Computed values

We ran HISS on tetragonal CuH$_{2}$Zr$_{2}$ (space group I4/mmm) (remark: doubtful: it relaxed to a cell whose proportions differ from the given one's by over 8%) and found that its density of states N(E) averaged over approximately E$_{F}$ ± 0.2 eV is 0.230 states/eV per atom. We ran PBEsol+SOC on Mn3Pb (space group Fm-3m) (remark: not the ground state) and found that its density of states N(E) averaged over approximately E$_{F}$ ± 0.2 eV is 1.372 states/eV per atom, its largest local magnetic moment (spin contribution) is 3.549 Bohr magnetons and its largest orbital moment magnitude on any atom is 0.024 Bohr magnetons. When monoclinic CuScSe$_{2}$ (space group C2/m) is calculated with DD-RSH-CAM, the theoretical bandgap energy is 1.9 eV. We ran WC on cubic HgKSbSr (space group F$\bar{4}$3m) and found that its average volume per atom is 32 Å³/atom. When hexagonal AlB$_{8}$Cd$_{2}$Ta (space group P6/mmm) is calculated with rev-vdW-DF2, the average volume per atom is 11 Å³/atom. We ran r2SCAN on tetragonal CLa$_{2}$ (space group P4/mmm) and found that its formation energy is 0.0 eV atom⁻¹. When B2S3 (space group Cmc21) (+1% uniaxial strain along [100]) is calculated with PBEsol, the low-frequency dielectric constant is 9. When tetragonal AlBa$_{4}$Zn (space group P4/mmm) is calculated with HSE06 (remark: doubtful), the density of states N(E) averaged over approximately E$_{F}$ ± 0.2 eV is 0.560 states/eV per atom. When rhombohedral As$_{2}$Ba$_{3}$H$_{3}$Mg$_{3}$Sb (space group R3) is calculated with r2SCAN+D3(BJ), the theoretical bandgap energy is 2.1 eV. We ran MACE-MPA-0 (machine-learned potential) on cubic BiK$_{2}$Na (space group F$\bar{4}$3m) and found that its formation energy is -0.4 eV atom⁻¹. When ZrGeO4 (space group Cmmm) (+1.6% biaxial strain in the (010) plane) is calculated with HSE06, the theoretical bandgap energy is 2.9 eV. When scheelite-type ScVO4 (space group I41/a) is calculated with SevenNet-0+D3(BJ) (machine-learned potential), the average volume per atom is 11 Å³/atom. In the lab, ScVO4 (I41/amd) shows a volume of 11.72 Å³/atom (diffraction). When tetragonal BaInMgSn$_{2}$ (space group I$\bar{4}$m2) is calculated with r2SCAN, the density of states N(E) averaged over approximately E$_{F}$ ± 0.2 eV is 0.358 states/eV per atom. We ran r2SCAN on CaRhMnSi2 (space group I-4m2) and found that its lowest optical-branch frequency at the BZ center (negative for an imaginary mode) is 176.3 1/cm. When orthorhombic ordered Hf$_{0.75}$Zr$_{0.25}$ (space group Pmm2) is calculated with PBEsol, the bulk modulus B is 110 GPa. We ran PBEsol on trigonal CaMg$_{2}$Sb$_{2}$ (space group P$\bar{3}$m1) (at 8 GPa) and found that its theoretical bandgap energy is 0.4 eV. When tetragonal B$_{2}$GaN$_{2}$P (space group I$\bar{4}$m2) ((110) in-plane biaxial strain of -1%) is calculated with DD-r2SCANH, the theoretical bandgap energy is 1.9 eV. We ran r2SCAN on half-Heusler RhSbZr and found that its a is 6.298 Å, its volumetric mass density is 8.398 g/cm3, its ⟨d$_{NN}$⟩ is 2.727 Å, its smallest first-neighbour distance of rhodium is 2.727 Å and its maximum first-shell bond length around rhodium is 2.727 Å. In the lab, RhSbZr (F-43m) shows a = 6.261 Å (MgAgAs type (half-Heusler)). We ran PBEsol on orthorhombic Al$_{4}$NiRu$_{3}$ (space group Pmmm) and found that its resistivity ρ at 300 K is 11 μΩ cm. When triclinic ClI$_{5}$InNa$_{3}$ (space group P1) is calculated with r2SCAN, the formation energy is -1.3 eV atom⁻¹. When MgZr2Ge (space group P4/mmm) is calculated with HSE06, the bulk modulus B is 98 GPa. When orthorhombic AlB$_{3}$Bi$_{2}$P$_{2}$ (space group Cmm2) is calculated with r2SCAN, the density of states N(E) averaged over approximately E$_{F}$ ± 0.2 eV is 0.297 states/eV per atom. We ran PBEsol on LuAgSn (space group P63mc) (on the lattice of ScAgSn) and found that its density of states N(E) averaged over approximately E$_{F}$ ± 0.2 eV is 0.175 states/eV per atom, its polarization-averaged intraband plasma energy is 2.578 eV, its in-plane Drude plasma frequency is 2.890 eV, its direction-averaged ρλ is 46.49 10⁻¹⁶ Ω m², its ρλ perpendicular to the c-axis is 38.01 10⁻¹⁶ Ω m² and its ρλ figure of merit for c-axis transport is 83.98 10⁻¹⁶ Ω m². When tetragonal Ag$_{2}$Ca$_{3}$Zn (space group P4/mmm) is calculated with PBEsol, the average volume per atom is 24 Å³/atom. When VPd (space group Pmma) is calculated with HSE06, the lowest optical-branch frequency at the BZ center (negative for an imaginary mode) is -224.3 1/cm. When cubic InPtRhSc (space group F$\bar{4}$3m) is calculated with HSE12, the average volume per atom is 17 Å³/atom. When tetragonal LuO$_{8}$ScV$_{2}$ (space group I$\bar{4}$) is calculated with r2SCANh (remark: doubtful: it includes the strain energy of another functional's geometry), the alloy formation enthalpy from the I41/a parent compounds LuVO$_{4}$ and ScVO$_{4}$ is 6.512 meV atom⁻¹. We ran LDA on hexagonal GaGeK (space group P6$_{3}$/mmc) and found that its average volume per atom is 26 Å³/atom. When monoclinic B$_{8}$NbV (space group C2/m) is calculated with HSE06, the aggregate compressional wave velocity V$_{P}$ is 11.00 km/s, the transverse elastic wave velocity in the polycrystal is 6.882 km/s and the Debye temperature from elastic constants is 1111 K. When Gd3CsNa2S6 (space group C2/m) is calculated with PBEsol, the average Cs-site bond length (6 nearest neighbors) is 3.214 Å. When triclinic ordered AlI$_{0.5}$Cl$_{0.5}$Br$_{2}$ (space group P1) is calculated with evGW0@PBEsol, the theoretical bandgap energy is 5.3 eV. When cubic Au$_{4}$PdY (space group F$\bar{4}$3m) is calculated with PBEsol, the average volume per atom is 19 Å³/atom.